Calculated properties

crystal	symmetry	system	theory	calculated direct band gap [eV]	measured
PbSe	P3m1	-	HSE06	1.726	PbSe (rocksalt, Fm-3m): smallest direct gap = 0.29 eV (300 K, direct)
InGaAlN3	P3m1, trigonal	+2% uniaxial strain along [0001], other dimensions held	r2SCAN	1.020	-
MgTe	P3m1, trigonal	-	r²SCANh	3.582	MgTe (F-43m): band gap = 3.5 eV (quoted in the Experimental column of Table 1)
YTaO4	I-4m2, tetragonal	-	HSE06	4.614	YTaO4 (C2/c): band gap = 5.0 eV (transmittance)
Ca2Sc3GaTe8	Pm, monoclinic	on the lattice of Ca2Al3GaTe8	DD-r²SCANH	2.079	-
Al5P4Sb	I-4, tetragonal	-	B1WC	2.417	-
CsZn2BO3Cl2	R32, rhombohedral	-	HSE06	5.956	-
α-AgGaO2	R-3m, rhombohedral	-	DD-r²SCANH	3.912	AgGaO2 (β, Pna21): band gap = 2.1 eV
KSnFI2	P21/m	-	GW (G0W0@r²SCAN)	4.057	-
CsSnH	Ama2	-	r2SCAN	0.928	-
Cs2AlF5	P4/mmm, tetragonal	-	DSH	12.00	-
Ga4B2N4AsP	Cm, monoclinic	-	HSE06	2.011	-
Cd4SeTe3	P3m1	-	HSE06	1.202	-
Mo3S2SeTe3	Cm	at 6 GPa	HSE06+D3(BJ)	1.147	-
In3AlAs2Sb2	Cmm2, orthorhombic	+1% uniaxial strain along [010]	CAM-B3LYP	2.724	-
SrCaMgPAs	Cmc21	-	r²SCAN+rVV10	1.717	-